Calculated properties

crystal  space group  observed  theory  volume [Å³ per atom]
anti-CdCl2-type diyttrium carbide  -  volume = 22.71 Å³/atom (diffraction)  rev-vdW-DF2  22.7
LaAgSn  F-43m  -  r²SCAN  28.3
YRhInAl$_4$  P4/mmm  -  SevenNet-l3i5 (machine-learned potential)  19.1
Ta$_5$MoN$_6$  P-6  -  r2SCAN+SOC  11.3